[DFT-PBEsol] BaMg4 (I4/mmm), on the lattice of BaAl4: DOS within ~0.2 eV of E_F = 1.060 states/eV per atom
[DFT-PBE] Zn3Ga2O6 (R3m), +4.5% shear strain between [11-20] and [1-100]: mean distance to the closest neighbouring atom = 1.975 angstrom, d_min(Zn–first shell) = 1.991 angstrom, longest Zn–X distance (X = first-shell neighbor) = 2.000 angstrom
[SevenNet-l3i5 (machine-learned potential)] BaCaPb2O6 (P4/mmm): ΔH_f = -1.57 eV atom⁻¹
[DFT-PBE] ZrTi3O8 (C222), +0.8% biaxial strain in the (010) plane: calculated lowest direct bandgap = 2.186 eV
[PET-MAD-S 1.6 (machine-learned potential)] LiSb2 (Cmcm): minimum optical phonon frequency ω_min at the Γ point (imaginary modes negative) = -39.11 cm^-1
[GLLB-SC] GaAlInB5N8 (Pm), -0.75% biaxial strain in the (001) plane: hole eff. mass (directional harmonic avg.) = 1.040 mₑ
[MACE-MPA-0 (machine-learned potential)] Fe5Ni (R-3m), +0.8% biaxial strain in the (11-20) plane: V/N = 13.7 Å^3/atom
[DFT-PBEsol] V2O5 (Cmmm), on the lattice of Ta2O5: mean distance to the closest neighbouring atom = 1.896 angstrom, mean distance d_avg of the 6 nearest atoms from the V site = 2.006 angstrom
[MACE-MPA-0 (machine-learned potential)] HfGeSiO6 (P2): V/N = 18.3 Å^3/atom
[DFT-PBE] TiIrO4 (Cmmm), +1% uniaxial strain along [001]: DOS within ~0.2 eV of E_F = 0.378 states/eV per atom
[SevenNet-l3i5 (machine-learned potential)] PdCo5 (P-6m2): bulk modulus B_0 = 209 GPa
[PBE+D3(BJ)] Hf2SSe3 (P3m1): bulk modulus B_0 = 37 GPa
[DFT (r2SCAN)] Ba2Bi2O5 (P2_1/c), -2.4% biaxial strain in the (001) plane (remark: doubtful): hole eff. mass (directional harmonic avg.) = 1.395 mₑ, E_strain = 8.618 meV per atom
[DFT-PBEsol] Sb4Bi3Br3 (C2/m): V/N = 32.5 Å^3/atom
[DFT-PBE] GaRu3C (Pm-3m), on the lattice of ZrRu3C: minimum optical phonon frequency ω_min at the Γ point (imaginary modes negative) = -71.81 cm^-1
[DFT-PBEsol] Ag2NiO2 (R-3m): calculated energy band gap = 0.00 eV; vs measured: Ag2NiO2 (C2/m): band gap = 0 eV (a metal, no gap)
[HSE03] HfPtS4, sheet, +0.5% biaxial strain in its plane: CBM depth below vacuum = 4.94 eV
[revPBE] Tl9Sb2AsS9 (P3m1), +3% biaxial strain in the (11-20) plane (remark: doubtful): hole eff. mass (directional harmonic avg.) = 1.675 mₑ
[DFT-PBE] Ta4NbHfC4 (C2/m): mean distance d_avg of the 6 nearest atoms from the Hf site = 2.294 angstrom
[PET-OMat-S (machine-learned potential)] AgFeC2O6 (R-3), -3% uniaxial strain along [0001], other dimensions held (remark: not the ground state; without LO-TO splitting): top zone-centre optical mode = 1365 cm^-1
[DFT-PBE] Ag2In2Sn (Cm), -1% biaxial strain in the (100) plane: V/N = 23.0 Å^3/atom
[PW91] MgHgZn3S5 (R3m): ΔH_f = -0.85 eV atom⁻¹
[LDA (VWN)] hafnium ditelluride (HfTe2) (P-3m1), at 8 GPa: DOS within ~0.2 eV of E_F = 0.353 states/eV per atom, Fermi velocity averaged over the Fermi surface = 6.472 10⁵ m/s
[DFT-PBE] Ba2Zr7O16 (R-3) (remark: doubtful): average electron effective mass = 1.82 mₑ